Compound, Symmetry, System, Functional, Remark, Result, experiment
Ag2ZrSe2O6F2, Cmce, substitutional Al on the Zr site, r2SCAN with HSE06 band edges, further charges may be stable, zero-phonon transition energy for electron capture by the q = 0 defect 2.58 eV; reorganization energy for electron capture by the q = 0 defect 0.89 eV; average phonon energy for electron capture in charge state 0 52 meV; configuration-coordinate crossing-point barrier for electron capture by the 0 charge state 0.81 eV; luminescence band maximum for radiative capture of an electron by the defect with charge 0 1.69 eV; emission FWHM at 300 K for electron capture in charge state 0 0.58 eV, -
TiGeO4, P21/c, "substitutional F on the O site, Wyck. 4e, frac. coords [0.16, 0.19, 0.36]", r2SCAN with HSE06 band edges, further charges may be stable, ε(+/0) − Ev 2.92 eV; donor ionization energy (+/0) 0.30 eV, -
zirconium phosphate tungstate (Zr2WO4(PO4)2), Pbcn, "substitutional N on the O site, Wyckoff position 8d at (0.07, 0.35, 0.87)", r2SCAN with HSE06 band edges, -, emission FWHM at 300 K for electron capture in charge state 0 0.77 eV, -
theta-copper dialuminide, -, "(100) surface plane, terminated by half a plane of Al, with Cu beneath", r²SCAN, -, work function φ 4.47 eV, -
Dy4MgRh, F-43m, "(110) surface, ending in Mg over Rh, 5 Dy and Dy6Mg2Rh2", r²SCAN, -, work function φ 3.31 eV, -
Sn3Ce, Pm-3m, -, r²SCAN, -, enthalpy of formation -0.54 eV atom⁻¹, "formation enthalpy = -49.08 kcal/mol (AuCu3 type, 298 K, DTA)"
NbHfO4, P21/c, "neutral vacancy on the Hf sublattice, μ_Hf at the Hf-rich limit", r²SCAN, -, formation energy without structural relaxation 8.92 eV; change in net magnetisation 0.0 Bohr magnetons, -
HfOS, P213, "(210) surface, ending in O over OS, from the bulk band edges", r²SCAN, -, EA 3.57 eV, -
Co4Mn3Si, I4/mmm, "(001) surface plane, terminated by 2 Mn, with 2 Co beneath", r²SCAN, -, work function φ 3.71 eV, -
ZnMgSe2, Pna21, substitutional Li on the Zn site, r2SCAN+rVV10 with HSE06 band edges, further charges may be stable, unpaired electron count at charge 0 1; unpaired electron count at charge -1 0.00, -
BT2 (BaTi2O5), Pnma, "substitutional F on the O site, Wyckoff 4c, x = 0.1, y = 0.25, z = 0.92", HSE06, further charges may be stable, ε(+/0) − Ev 3.83 eV; donor ionization energy (+/0) 0.70 eV, -
L21 SnPd2Y, -, "(110) surface plane, SnPd2Y-terminated, with SnPd2Y beneath", r²SCAN, -, work function φ 3.45 eV, -
CdCsP3O9, Pnma, substitutional Li on the Cd site, r2SCAN with HSE06 band edges, further charges may be stable, emission FWHM at 300 K for electron capture in charge state 0 0.92 eV, -
AlIn3P4, P-43m, "substitutional Si on the Al site, growth conditions giving the lowest defect formation energy", r2SCAN with HSE06 band edges, -, formation energy at the VBM for charge state +1 -0.86 eV; formation energy at the VBM for charge state 0 1.13 eV; formation energy at the VBM for charge state -1 3.72 eV, -
CuSc0.5Al0.5O2, R-3m, random-alloy phase, r²SCAN, -, enthalpy of formation -2.40 eV atom⁻¹, -
Rb8ZrMo6O24, C2/m, "(110) surface, ending in O over Rb and 2 O", r²SCAN, -, calculated energy gap at the surface 4.10 eV, -
zirconium selenite (Zr(SeO3)2), P21/c, "(010) surface plane, O-terminated, with O beneath, from the bulk band edges", r²SCAN, -, ionisation energy 7.09 eV, -
NaBr·2H2O, P21/c, "O-on-Br antisite, growth conditions giving the lowest defect formation energy", r2SCAN+rVV10 with HSE06 band edges, further charges may be stable, formation energy at the VBM for charge state +1 0.74 eV; formation energy at the VBM for charge state 0 2.64 eV; formation energy at the VBM for charge state -1 4.44 eV, -
Ba2HgS3, Pnma, "(101) surface, ending in Hg over 2 S, from the bulk band edges", r2SCAN+rVV10, -, EA 3.73 eV, -
A-type lanthanum sesquioxide, -, Al–N complex (Al_La–N_O), HSE06, the host may rearrange around N_O(+2), "association energy ((Al_La-N_O)[2+] from Al_La[0] + N_O[2+], isolated defects minus complex) 0.94 eV", -
Ni6Sc12Ge, Im-3, -, r²SCAN, -, V/N 18.8 Å³/atom, -
Al3YC3, R-3m, random-alloy phase, r²SCAN, "The cell didn't keep the structure that is given, since its atoms moved up to 1.2 Å from their sites, so its values are those of a distorted form", V/N 13.7 Å³/atom, -
C14H10AgN5O3S2, P2/c, "(001) surface plane, O-terminated, with AgNO beneath, from the bulk band edges", HSE06, -, EA 4.56 eV, -
Bi3InO6, R-3, "(21-34) surface, ending in O over O and Bi2O, from the bulk band edges", r²SCAN, -, EA 2.44 eV, -
MoTe2, P21/m, -, r2SCAN+rVV10, -, V/N 26.1 Å³/atom, MoTe2 (P63/mmc): volume = 24.96 Å³/atom (diffraction)
zincblende SiGe, -, "As–Ga complex (As_Si–Ga_Si), ordered alloy", HSE06, As_Si–Ga_Si(0) can rearrange into a lower defect; shallow levels aren't counted, charge state stable across the entire band gap 0 e, -
wolframite-type scandium orthoniobate, P2/c, "substitutional Cr on the Sc site, growth conditions giving the lowest defect formation energy", r2SCAN with HSE06 band edges, -, formation energy at the VBM for charge state +3 -4.77 eV; formation energy at the VBM for charge state +2 -3.48 eV; formation energy at the VBM for charge state +1 -1.90 eV; formation energy at the VBM for charge state 0 0.02 eV; formation energy at the VBM for charge state -1 4.40 eV; formation energy at the VBM for charge state -2 9.04 eV, -
zirconium triselenide (ZrSe3), P21/m, "(001) surface plane, terminated by 2 Se, with Zr beneath, from the bulk band edges", r2SCAN+rVV10, -, EA 4.99 eV, -
barium hexafluoronickelate(IV) (BaNiF6), R-3m, "(10-10) surface plane, terminated by F (out of 3 F), with 2 F (out of 3 F) and BaNi beneath", r2SCAN+U, -, filled surface-state level above Ev 0.37 eV; isotropic surface stress f (tensile positive) 0.6 N/m, -
CaSr5Se6, C2/m, "(131) surface plane, CaSr5Se6-terminated, with CaSr5Se6 beneath, from the bulk band edges", r2SCAN+rVV10, -, ionisation energy 4.80 eV, -
Ni3Ge2, Pmma, "neutral vacancy on the Ni sublattice, in the nickel-rich limit, 2e position at fractional coordinates 0.25, 0, 0.33", r²SCAN, -, formation energy without structural relaxation 0.84 eV; change in net magnetisation 0.0 Bohr magnetons, -
zinc-blende CdTe, F-43m, Ag on Cd's site next to P on Te's site, HSE06, a lower state of Ag_Cd–P_Te(+1) may be missing, metastable ε(2+/+) − Ev 0.25 eV; metastable Ec − ε(2+/+) 1.26 eV, -